{"formula": "epsilon-Fe2N-type tungsten hemicarbide", "case": "substitutional Br impurity at the C site (site 1 of 2), 1 out of 9", "xc": "DFT (r2SCAN)", "a-axis length [Å]": 5.358, "c [Å]": 4.803, "mean distance between the dopant and its 6 nearest neighbours [Å]": 2.451, "relative variation of the volume per atom [%]": 6.007}
{"formula": "CsYSnCl6", "sg": "P312", "xc": "DFT (r2SCAN)", "a-axis length [Å]": 7.242, "c [Å]": 7.510}
{"formula": "rhombohedral KTlO2", "sg": "R-3m, no. 166", "experiment": "a = 3.43, c = 18.3 Å (α-NaFeO2 type)", "xc": "DFT (r2SCAN)", "a-axis length [Å]": 3.449, "c [Å]": 18.30}
{"formula": "monoclinic PdAuBi4", "sg": "P21/c, no. 14", "xc": "DFT (r2SCAN)", "a-axis length [Å]": 6.875, "b-axis length [Å]": 6.869, "c [Å]": 6.874, "ρ_calc [g/cm^3]": 11.66, "mean NN distance [Å]": 2.802, "conventional unit-cell parameter β [°]": 90.06}
{"formula": "monoclinic TlGaO2", "sg": "C2/m, no. 12", "case": "substitutional Ge impurity at the Ga site, 1 out of 6", "xc": "DFT (r2SCAN)", "a-axis length [Å]": 10.47, "b-axis length [Å]": 3.355, "mean distance between the dopant and its 5 nearest neighbours [Å]": 1.858}
{"formula": "tetragonal In7GaAs8", "sg": "I-4m2, no. 119", "case": "substitutional P impurity at the As site (next to 4 In), 1 out of 16", "xc": "DFT (r2SCAN)", "a-axis length [Å]": 8.553, "c [Å]": 12.06, "mean distance between the dopant and its 4 nearest neighbours [Å]": 2.561, "relative variation of the volume per atom [%]": -0.660}
{"formula": "monoclinic In3Al2PSb4", "sg": "Cm, no. 8", "case": "substitutional Si impurity at the In site (site 2 of 3), 1 out of 9", "xc": "DFT (r2SCAN)", "a-axis length [Å]": 14.56, "b-axis length [Å]": 4.445, "c [Å]": 10.72, "mean distance between the dopant and its 4 nearest neighbours [Å]": 2.631, "relative variation of the volume per atom [%]": -1.058}
{"formula": "orthorhombic Ca2LaRh", "sg": "Cmcm, no. 63", "case": "substitutional Ru impurity at the Rh site, 1 out of 6", "xc": "DFT (r2SCAN)", "a-axis length [Å]": 3.958, "b-axis length [Å]": 13.06, "c [Å]": 9.890, "mean distance between the dopant and its 2 nearest neighbours [Å]": 2.496, "relative variation of the volume per atom [%]": -0.018}
{"formula": "VSe5", "sg": "Cmcm", "xc": "r2SCAN+D3(BJ)", "a-axis length [Å]": 3.570, "b-axis length [Å]": 13.37, "c [Å]": 11.92, "ρ_calc [g/cm^3]": 5.204, "mean NN distance [Å]": 2.471, "mean spacing of neighbouring layers [Å]": 6.683}
{"formula": "KO2Cl", "sg": "Cmcm", "case": "P substituting for O, 6.25% P", "xc": "DFT (r2SCAN)", "a-axis length [Å]": 6.214, "b-axis length [Å]": 6.587, "c [Å]": 7.429, "average distance from the dopant atom to the nearest neighboring atom [Å]": 1.990, "relative variation of the volume per atom [%]": 6.485}
{"formula": "Ca2Ag", "case": "(10-10)-oriented slab, film thickness ~7 Å", "xc": "DFT (PBEsol)", "a-axis length [Å]": 4.576, "b-axis length [Å]": 8.164, "mean NN distance [Å]": 3.023, "thickness between the outermost atoms [Å]": 5.565}
{"formula": "trigonal TaNbC2", "sg": "P-3m1, no. 164", "xc": "DFT (r2SCAN)", "a-axis length [Å]": 3.698, "c [Å]": 8.857}
{"formula": "monoclinic Sr2ZnAl3", "sg": "Cm, no. 8", "case": "substitutional Ba impurity at the Sr site (site 2 of 2), 1 out of 8", "xc": "DFT (r2SCAN)", "a-axis length [Å]": 11.17, "b-axis length [Å]": 4.740, "c [Å]": 7.938, "mean distance between the dopant and its 16 nearest neighbours [Å]": 3.588, "relative variation of the volume per atom [%]": 1.268}
{"formula": "Sr2Bi2O5", "sg": "Pnma", "experiment": "a = 14.293, b = 6.172, c = 7.651 Å (XRD, on the paper's own axes); Sr2Bi2O5 (phase not stated): density 6.628 g/cm³ (from XRD lattice parameters)", "xc": "DFT (r2SCAN)", "a-axis length [Å]": 14.38, "b-axis length [Å]": 6.199, "c [Å]": 7.677, "ρ_calc [g/cm^3]": 6.536, "mean NN distance [Å]": 2.170, "average nearest-neighbor distance around Sr (CN = 6) [Å]": 2.570}
{"formula": "monoclinic SrVSi2O7", "sg": "P21/m, no. 11", "case": "substitutional Al impurity at the vanadium site, 1 out of 4", "xc": "DFT (r2SCAN)", "a-axis length [Å]": 5.275, "b-axis length [Å]": 6.998, "c [Å]": 7.769, "average distance from the dopant atom to the nearest neighboring atom [Å]": 1.712, "relative variation of the volume per atom [%]": -1.260}
{"formula": "P2WO8", "sg": "C2/m", "xc": "r2SCAN+rVV10", "a-axis length [Å]": 15.39, "b-axis length [Å]": 5.148, "c [Å]": 6.902}
{"formula": "monoclinic NaMnGe2O6", "sg": "C2/c, no. 15", "experiment": "a = 9.851, b = 8.758, c = 5.583 Å (295 K, powder X-ray diffraction, on the paper's own axes)", "xc": "hybrid DFT (HSE06)", "a-axis length [Å]": 9.859, "b-axis length [Å]": 8.744, "c [Å]": 5.644, "conventional unit-cell parameter β [°]": 105.5}
{"formula": "4H-NbSe2", "sg": "P-6m2", "case": "Bi substituting for Se (site 4 of 4), 1 in 24", "xc": "r2SCAN+D3(BJ)", "a-axis length [Å]": 3.445, "c [Å]": 25.57, "mean distance between the dopant and its 3 nearest neighbours [Å]": 3.076, "relative variation of the volume per atom [%]": 0.613}
{"formula": "triclinic Ag2ZnSnS3Te", "sg": "P1, no. 1", "xc": "DFT (r2SCAN)", "a-axis length [Å]": 5.658, "b-axis length [Å]": 5.660, "c [Å]": 7.345}
{"formula": "hexagonal Sc3Rh2In4", "sg": "P-6, no. 174", "case": "substitutional Cd impurity at the In site (12-fold site), 1 out of 12", "xc": "DFT (r2SCAN)", "a-axis length [Å]": 7.817, "c [Å]": 3.390, "mean distance between the dopant and its 12 nearest neighbours [Å]": 3.089, "relative variation of the volume per atom [%]": -0.271}
{"formula": "rhombohedral NaGdSe2", "sg": "R-3m, no. 166", "case": "substitutional S impurity at the Se site, dopant: S, 12.5%", "xc": "DFT (PBEsol)", "a-axis length [Å]": 4.113, "c [Å]": 20.52, "mean distance between the dopant and its 6 nearest neighbours [Å]": 2.898, "relative variation of the volume per atom [%]": -1.370}
{"formula": "rock-salt gallium mononitride", "case": "substitutional Br impurity at the N site, 1 out of 27", "xc": "DFT (r2SCAN)", "a-axis length [Å]": 4.285, "mean distance between the dopant and its 6 nearest neighbours [Å]": 2.407, "relative variation of the volume per atom [%]": 4.899}
{"formula": "tetragonal PdIn4", "sg": "P4/nbm, no. 125", "xc": "DFT (PBEsol)", "a-axis length [Å]": 6.281, "c [Å]": 5.796, "ρ_calc [g/cm^3]": 8.217, "mean NN distance [Å]": 2.761, "minimum atomic pair distance r_min [Å]": 2.761}
{"formula": "orthorhombic V3C", "sg": "Cmcm, no. 63", "case": "substitutional Cr impurity at the vanadium site (15-fold site), 1 out of 18", "xc": "DFT (r2SCAN)", "a-axis length [Å]": 2.973, "b-axis length [Å]": 8.454, "c [Å]": 6.782, "mean distance between the dopant and its 15 nearest neighbours [Å]": 2.663, "relative variation of the volume per atom [%]": -0.628}
{"formula": "orthorhombic SrNi2ZnF8", "sg": "Cmmm, no. 65", "case": "substitutional O impurity at the F site (next to 2 Ni and 1 Zn), 1 out of 32", "xc": "hybrid DFT (HSE06)", "a-axis length [Å]": 6.843, "b-axis length [Å]": 7.083, "c [Å]": 6.556, "mean distance between the dopant and its 3 nearest neighbours [Å]": 2.057, "relative variation of the volume per atom [%]": 0.066}
{"formula": "Zr4CSb2As", "case": "(11-20) film, about 7 Å thick", "xc": "DFT (PBEsol)", "a-axis length [Å]": 6.258, "b-axis length [Å]": 13.79, "mean NN distance [Å]": 2.515, "thickness between the outermost atoms [Å]": 6.294}
{"formula": "monoclinic CuIn2Se3Cl", "sg": "Cm, no. 8", "xc": "DFT (r2SCAN)", "a-axis length [Å]": 13.47, "b-axis length [Å]": 4.116, "c [Å]": 7.066, "ρ_calc [g/cm^3]": 4.855, "mean NN distance [Å]": 2.455, "conventional unit-cell parameter β [°]": 98.95}
{"formula": "orthorhombic La2Au", "sg": "Pnma, no. 62", "experiment": "a = 7.506 Å (single crystal, 295 K, single-crystal X-ray diffraction, on the paper's own axes)", "xc": "DFT (r2SCAN)", "a-axis length [Å]": 7.461, "b-axis length [Å]": 5.183, "c [Å]": 9.501, "ρ_calc [g/cm^3]": 8.583, "mean NN distance [Å]": 3.058, "minimum atomic pair distance r_min [Å]": 3.047}
{"formula": "triclinic silicon(IV) oxide (SiO2)", "sg": "P1, no. 1", "xc": "hybrid DFT (HSE06)", "a-axis length [Å]": 4.920, "b-axis length [Å]": 7.096, "c [Å]": 7.093}
{"formula": "rock-salt zirconium(III) nitride", "case": "substitutional O impurity at the N site, 1 out of 27", "xc": "DFT (r2SCAN)", "a-axis length [Å]": 4.587, "mean distance between the dopant and its 6 nearest neighbours [Å]": 2.380, "relative variation of the volume per atom [%]": 0.078}
{"formula": "Nb2NiAl3", "sg": "R-3m", "xc": "DFT (r2SCAN)", "a-axis length [Å]": 5.107, "c [Å]": 11.79, "ρ_calc [g/cm^3]": 6.089, "mean NN distance [Å]": 2.593, "average nearest-neighbor distance around Ni (CN = 6) [Å]": 2.456}
{"formula": "hexagonal Hf3Co2Au3", "sg": "P-62m, no. 189", "xc": "DFT (r2SCAN)", "a-axis length [Å]": 6.969, "c [Å]": 3.192, "ρ_calc [g/cm^3]": 15.39, "mean NN distance [Å]": 2.668, "average nearest-neighbor distance around Au (CN = 12) [Å]": 2.941}